Calculated properties

monoclinic LaMnOSe2 [C2/m] by DFT (r2SCAN) → volume per atom 19.6 Å3/atom
monoclinic CaHfSiO5 [C2/c] by DFT (r2SCAN) → volume per atom 12.7 Å3/atom
rhombohedral CaNi3CoO8 (calcium nickel cobalt oxide) [R-3m] by r²SCAN+U → volume per atom 11.5 Å3/atom
tetragonal CsCd4As3 (cesium cadmium arsenide) [P4/mmm] by r²SCAN+rVV10 → volume per atom 27.3 Å3/atom; vs experiment: volume 27.29 Å³/atom (200 K, diffraction)
triclinic Lu4Hf3O12 (lutetium hafnium oxide) [P-1] by DFT (r2SCAN) → volume per atom 12.6 Å3/atom
rhombohedral Sr2RhRuO6 (strontium rhodium ruthenium oxide) [R-3] by DFT (r2SCAN) → volume per atom 12.1 Å3/atom
monoclinic PaOBr3 [C2/m] by r²SCAN+rVV10 → volume per atom 28.8 Å3/atom; vs experiment: volume 27.98 Å³/atom (diffraction)
orthorhombic PbZrO3 (lead zirconium oxide) [Imma] by DFT (r2SCAN) → volume per atom 14.2 Å3/atom; vs experiment: PbZrO3 (Pbam): volume 14.27 Å³/atom (100 K, diffraction)
hexagonal Mg2Ti3O8 (magnesium titanium oxide) [P63mc] by DFT (r2SCAN) → volume per atom 10.9 Å3/atom
orthorhombic SrY2Se4 (strontium yttrium selenide) [Pnma] by r²SCAN+rVV10 → volume per atom 27.5 Å3/atom
monoclinic NaNiZr2F11 (sodium nickel zirconium fluoride) [C2/m] by r²SCAN+U → volume per atom 14.1 Å3/atom; vs experiment: volume 13.85 Å³/atom (293 K, diffraction)
tetragonal Sr3TiVO7 (strontium titanium vanadium oxide) [I4mm] by r²SCAN+U → volume per atom 12.8 Å3/atom
monoclinic Al2(PO4)(OH)3 [C2/m] by DFT (r2SCAN) → volume per atom 9.5 Å3/atom
BiF4 [I4/mmm] by r²SCAN+rVV10 → volume per atom 15.0 Å3/atom
KEuSiS4 [P21] by DFT (r2SCAN) → volume per atom 25.9 Å3/atom; vs experiment: volume 24.64 Å³/atom (170 K, diffraction)
rhombohedral KPd2O3 (potassium palladium oxide) [R-3m] by DFT (r2SCAN) → volume per atom 16.6 Å3/atom; vs experiment: volume 16.66 Å³/atom (293 K, diffraction)
tetragonal ZnGaAlS4 (zinc gallium aluminum sulfide) [I-4] by DFT (r2SCAN) → volume per atom 20.9 Å3/atom
rhombohedral Cu3TaTe3Se [R3m] by r²SCAN+rVV10 → volume per atom 24.8 Å3/atom
YBO2Se [Cmc21] by DFT (r2SCAN) → volume per atom 19.4 Å3/atom
triclinic Fe2P2O7 [P-1] by r²SCAN+U → volume per atom 11.2 Å3/atom; vs experiment: volume 11.12 Å³/atom (diffraction)
trigonal Ge2Sb2Se5 [P-3m1] by r²SCAN+rVV10 → volume per atom 25.4 Å3/atom
trigonal YCuSeS [P3m1] by DFT (r2SCAN) → volume per atom 21.8 Å3/atom
RaAl4S7 [Pmn21] by DFT (r2SCAN) → volume per atom 23.4 Å3/atom
rhombohedral CaPd(BO3)2 [R-3] by DFT (r2SCAN) → volume per atom 10.6 Å3/atom
monoclinic AgBiW2O8 (silver bismuth tungsten oxide) [C2/m] by DFT (r2SCAN) → volume per atom 13.4 Å3/atom
monoclinic Zr2CoP (zirconium cobalt phosphide) [P21/m] by DFT (r2SCAN) → volume per atom 16.7 Å3/atom
tetragonal Li4UO5 (lithium uranium oxide) [I4/m] by DFT (r2SCAN) → volume per atom 9.9 Å3/atom
monoclinic Cu2ZnGeTe2S2 [C2] by DFT (r2SCAN) → volume per atom 22.5 Å3/atom
monoclinic Rb2Hg2PdBr8 (rubidium mercury palladium bromide) [C2/m] by r²SCAN+rVV10 → volume per atom 31.1 Å3/atom; vs experiment: volume 31.24 Å³/atom (diffraction)
Ca4Ta2O9 [P-3c1] by DFT (r2SCAN) → volume per atom 13.4 Å3/atom
orthorhombic MnB4 (manganese boride) [Pnnm] by DFT (r2SCAN) → volume per atom 7.2 Å3/atom; vs experiment: MnB4 (C2/m): volume 7.33 Å³/atom (diffraction)
orthorhombic Cu2CdSnSe2S2 [Fmm2] by DFT (r2SCAN) → volume per atom 22.8 Å3/atom